{"compound": "Zr2B3", "space_group": "Cmcm", "method": "r²SCAN", "bulk modulus [GPa]": 208}
{"compound": "Mo8Ti3Sc9Ge4Si12", "space_group": "Pm", "method": "r²SCAN", "bulk modulus [GPa]": 154}
{"compound": "Y4ScRu3", "space_group": "P4/mmm", "method": "r²SCAN", "bulk modulus [GPa]": 78}
{"compound": "GaAlO3", "space_group": "Pna21", "method": "r²SCAN", "bulk modulus [GPa]": 210}
{"compound": "SnSbSe", "space_group": "P3m1", "method": "r2SCAN+rVV10", "bulk modulus [GPa]": 36}
{"compound": "RbCu3O2", "space_group": "P-3m1", "method": "r2SCAN+U", "bulk modulus [GPa]": 22}
{"compound": "Al2BeSe4", "space_group": "I-42m", "method": "r2SCAN+rVV10", "bulk modulus [GPa]": 55}
{"compound": "Ga2S3", "space_group": "Imm2", "method": "r2SCAN+rVV10", "bulk modulus [GPa]": 41, "lab value": "Ga2S3 (Cc): bulk modulus 49 GPa (powder, high-pressure X-ray diffraction data of Lai et al.)"}